DFT results

| Formula | Symmetry | Method | Remark | Result | experiment |
|---|---|---|---|---|---|
| AgCuBr₄ | P4₂/m, tetragonal | r2SCAN+rVV10 | - | net moment 0.0 μB per atom | - |
| CrTiO4 | Cmmm | GGA-PBE | - | density 4.45 g/cm³; energy above competing phases 60 meV/atom; cohesive energy 6.07 eV/atom; states at Fermi level 0.23 per eV per atom | - |
| Li2MnSiO4 | P1 | r2SCAN+U | - | density 3.15 g/cm³; energy above competing phases 19 meV/atom | - |
| Cs₃FeF₅ | C2/c, monoclinic | r2SCAN+U | - | density 4.42 g/cm³; energy above competing phases 117 meV/atom | - |
| NaYMn₂O₆ | R32, rhombohedral | r²SCAN | - | largest altermagnetic splitting 0.18 eV; mean altermagnetic splitting 0.036 eV; lead of the best altermagnetic order over the best other 4.7 meV per magnetic atom | - |
| GdCrRuB₆ | Imm2, orthorhombic | r²SCAN | - | net moment 0.6 μB per atom | - |
| Lu2Hf2O7 | Cm | GGA-PBE | - | density 9.70 g/cm³; energy above competing phases 53 meV/atom; cohesive energy 7.36 eV/atom | Lu2Hf2O7 (defect-fluorite, Fm-3m): density 9.95 g/cm³ |
| AgInSe2 | Pna21 | r2SCAN+rVV10 | - | density 5.72 g/cm³; energy above competing phases -15 meV/atom; cohesive energy 3.30 eV/atom | AgInSe2 (I-42d): cohesive energy 3.122 eV per atom (heat of atomization); AgInSe2 (chalcopyrite, I-42d): density 5.8 g/cm³ |
| Ba₃SiO₃ | P4₂/mcm, tetragonal | r²SCAN | - | energy of formation -2.5 eV per atom | - |
| CoMnVO₅ | C2/c, monoclinic | r2SCAN+U | - | energy of formation -2.0 eV per atom | - |
| PrFe₂P₂ | I4/mmm, tetragonal | r²SCAN | 4f moments left out | largest atomic moment 2.30 μB; magnetisation 0.00 T; size of the spin polarisation at Fermi level 0.0 %; lead of parallel spins over the best other order -131.3 meV per magnetic atom | - |
| Ni2CuB | Cmcm | r²SCAN | - | bulk modulus 221 GPa | - |
| FeRh₃ | I4/mmm, tetragonal | r²SCAN | - | density 11.25 g/cm³; energy above competing phases 27 meV/atom; cohesive energy 5.34 eV/atom; states at Fermi level 0.72 per eV per atom | - |
| CuCl₄ | P2₁/c, monoclinic | r2SCAN+rVV10 | - | theoretical least direct gap 1.05 eV | - |
| MgNiIrGa | F4̄3m, cubic | r²SCAN | - | largest atomic moment 0.30 μB; magnetisation 0.07 T; size of the spin polarisation at Fermi level 30 %; lead of parallel spins over the best other order 6.1 meV per magnetic atom | - |
| Bi4Te2S | R-3m | GGA-PBE | - | net moment 0.0 μB per atom | - |
| B₉O | C2/m, monoclinic | r²SCAN | - | energy of formation -0.5 eV per atom | - |
| Fe₂Co₆H | I4/mmm, tetragonal | r²SCAN | - | largest atomic moment 3.08 μB; magnetisation 2.15 T; size of the spin polarisation at Fermi level 63 %; lead of parallel spins over the best other order 153 meV per magnetic atom | - |
| Mn₆Ir₂N | P4/mmm, tetragonal | r²SCAN | - | energy above competing phases 5 meV/atom; states at Fermi level 0.39 per eV per atom | - |
| Sr₂FeTcO₆ | C2/m, monoclinic | r²SCAN | - | largest atomic moment 3.81 μB; magnetisation 0.29 T; size of the spin polarisation at Fermi level 100 %; lead of parallel spins over the best other order -196 meV per magnetic atom | - |
| NaGaH₄ | P3₁21, trigonal | r²SCAN | - | shear modulus 8.8 GPa; Young's modulus 22 GPa | - |
| NaBaAsO4 | P3m1 | HSE | - | theoretical least direct gap 5.59 eV | - |
| chalcopyrite ZnGeAs₂ | I4̄2d, tetragonal | HSE | - | theoretical least direct gap 1.04 eV | band gap 1.15 eV (chalcopyrite, 300 K) |
| Tl₃SbTeSe₂ | P2₁, monoclinic | HSE | - | theoretical band gap 1.2 eV | - |
| NaF(BF₄) | P1̄, triclinic | r²SCAN | - | density 2.09 g/cm³; energy above competing phases 26 meV/atom; cohesive energy 4.37 eV/atom | - |
| ZrSiS | P4/nmm, tetragonal | GGA-PBE | - | energy of formation -1.2 eV per atom | - |
| Li₂FeBO₄ | I2₁2₁2₁, orthorhombic | r2SCAN+U | - | density 3.25 g/cm³; energy above competing phases 115 meV/atom | - |
| EuRhIn₂ | Cmcm, orthorhombic | r²SCAN | - | density 8.79 g/cm³; energy above competing phases -37 meV/atom; cohesive energy 3.76 eV/atom; states at Fermi level 0.70 per eV per atom | - |
| LiClO4 | Cmcm | r2SCAN+rVV10 | - | energy of formation -0.7 eV per atom | LiClO4 (Pnma): formation enthalpy -380.3 kJ/mol (powder, 298.15 K, solution calorimetry) |
| CaZn₉O₁₀ | Cm, monoclinic | r²SCAN | - | energy of formation -1.8 eV per atom | - |
| Tl₃SbTe₃ | R3m, rhombohedral | r2SCAN+rVV10 | - | net moment 0.0 μB per atom | - |
| AlN₂Cl₃ | P6₃mc, hexagonal | r2SCAN+D4 | - | energy of formation -1.1 eV per atom | - |